First-principles data

At the r2SCAN level, KLi$_{6}$BiO$_{6}$ (potassium lithium bismuth oxide) (R$\bar{3}$m) shows a lattice constant a of 8.394 Å and a lattice constant c of 7.285 Å. Measurements on it find a = 8.416, c = 7.294 Å (293 K, diffraction).

At the r2SCAN level, a Ge atom occupying an O lattice site in Ag$_{3}$NO$_{3}$Se (R3c) (1 of 12 replaced) shows a lattice constant a of 8.383 Å, a lattice constant c of 11.99 Å, a mean distance from the doped site to its nearest neighbour of 1.905 Å and a change in volume per atom of 4.443 %.

According to r2SCAN, a Ti atom occupying an As lattice site in Cu$_{3}$AsS$_{4}$ (Pmn2$_{1}$) (1 of 4 replaced) has a lattice constant a of 7.374 Å, a lattice constant b of 6.401 Å, a lattice constant c of 6.152 Å, a mean distance from the doped site to its 4 nearest neighbours of 2.289 Å and a change in volume per atom of 0.315 %.

At the r2SCAN level, intermetallic YPdAu$_{4}$ (R3m) shows a lattice constant a of 5.439 Å and a lattice constant c of 13.32 Å.

At the r2SCAN level, intermetallic LiCaSn (P$\bar{6}$m2) shows a lattice constant a of 4.899 Å, a lattice constant c of 10.83 Å, a density of 3.667 g/cm³, a mean distance to the nearest neighbour of 2.978 Å and a shortest distance between two atoms of 2.828 Å.

At the r2SCAN level, a Fe atom occupying an Ir lattice site (site 2 of 3) in intermetallic MoIr$_{2}$Co (Amm2) (1 of 16 replaced) shows a lattice constant a of 4.300 Å, a lattice constant b of 5.418 Å, a lattice constant c of 9.322 Å, a mean distance from the doped site to its 12 nearest neighbours of 2.661 Å and a change in volume per atom of -0.678 %.

According to r2SCAN, Pt substituting for Ag (next to 8 Ag and 4 Sn) in Ag7In2Ga2Sn (Cmmm) (1 in 14) has a lattice constant a of 5.735 Å, a lattice constant b of 6.170 Å, a lattice constant c of 13.00 Å, a mean distance from the doped site to its 12 nearest neighbours of 2.972 Å and a change in volume per atom of -1.413 %.

According to r2SCAN, a P atom occupying a Ge lattice site (site 4 of 8) in Sn$_{3}$Si$_{5}$Ge$_{8}$ (R3m) (12.5% P doping) has a lattice constant a of 4.087 Å, a lattice constant c of 78.46 Å, a mean distance from the doped site to its 4 nearest neighbours of 2.369 Å and a change in volume per atom of -1.359 %.